First-principles data

formula	space group	case	functional	remark	result	observed
WC-type NbN	P-6m2	-	PBE	-	mean atomic volume 10.9 Å³ per atom	volume 10.44 Å³/atom (diffraction)
B3 MgO	-	-	rSCAN	-	E − E_rocksalt 152.4 meV per atom	-
trigonal SiC	P3m1	(10-10) biaxial strain, ε_∥ = +3%, ε_⊥ = 0	PBE	-	electron band mass 0.36 m_0	unstrained SiC (α, wurtzite, P63mc): electron mass 0.6 m_e
tetragonal Zr2Si	I4/mcm	-	PBE	-	density 6.002 g/cc; average nearest-neighbor distance ⟨d_NN⟩ 2.769 Å; lattice parameter a 6.627 Å; unit cell dimension c 5.306 Å; ⟨d⟩ from the Si site to its 10 NNs 2.792 Å	density 6.04 g/cm³ (Al2Cu type), a = 6.612 Å (tetragonal)
Li3AgC2O6	C2/m	at 12 GPa	TPSS	-	electron band mass 0.94 m_0	-
hexagonal TaMoS2Se2	P-6m2	biaxial ε_∥ = -3%, (0001) plane	PBE+D3(BJ)	-	mean atomic volume 18.3 Å³ per atom	-
TaMoCo2	Cmmm	+2.4% shear strain between [001] and [100]	PBEsol	doubtful: the k-mesh, or the interpolation on it, may be too coarse	average DOS within approximately ±0.2 eV of the Fermi level 0.931 states/eV per atom; average band velocity magnitude at E_F 3.946 10⁵ m/s	-
monoclinic ordered Na0.5Li0.5FeO2	P2/m	-	MACE-MPA-0 (machine-learned potential)	-	mean atomic volume 10.6 Å³ per atom	-
TiSi3O8	Cmmm	-0.8% biaxial strain in the (100) plane	PET-OMAD-S (machine-learned potential)	-	strain-induced change in total energy 2.274 meV per atom; average in-plane stress (tensile positive) -5.476 GPa	-
orthorhombic SrAl2HfO6	Imm2	biaxial ε_∥ = +2%, (100) plane	PET-OMat-S (machine-learned potential)	-	mean atomic volume 10.9 Å³ per atom	-
GaS	-	atomically thin sheet, in-plane ε_xx = ε_yy = +1.2%	WC	-	computed energy band gap 1.97 eV	-
tetragonal PdMn	P4/mmm	-	PBE	doubtful: the run may have ended in a false, metastable or unconverged electronic or spin state	average DOS within approximately ±0.4 eV of the Fermi level 0.462 states/eV per atom; largest local magnetic moment (spin contribution) 4.212 μ_B	PdMn (CuAuI type, P4/mmm): ordered moment 4.4 μB (for Mn, 298 K, neutron diffraction)
monoclinic ordered In0.5Ga0.5AlO3	Cm	-	PBEsol	-	shortest Al–neighbor distance in the first coordination shell 1.751 Å; d_max from Al to its first coordination shell 1.808 Å	-
rhombohedral Al5BN6	R3	-1.2% strain applied along the [0001] axis	PBEsol	-	lattice parameter a 5.258 Å; unit cell dimension c 14.35 Å; density 3.333 g/cc; average nearest-neighbor distance ⟨d_NN⟩ 1.756 Å; shortest B–neighbor distance in the first coordination shell 1.632 Å; d_max from B to its first coordination shell 1.641 Å	-
orthorhombic ordered Ge0.375Si0.625	Cmm2	+0.8% strain applied along the [010] axis	GFN1-xTB (tight binding)	-	lowest zone-centre optic mode frequency (negative when imaginary) 73.95 cm⁻¹	-
orthorhombic ordered Hf0.5Ti0.5Si2	Amm2	biaxial ε_∥ = -1.5%, (010) plane	PET-OMAD-S (machine-learned potential)	-	strain-induced change in total energy 4.721 meV per atom; average in-plane stress (tensile positive) -3.469 GPa	-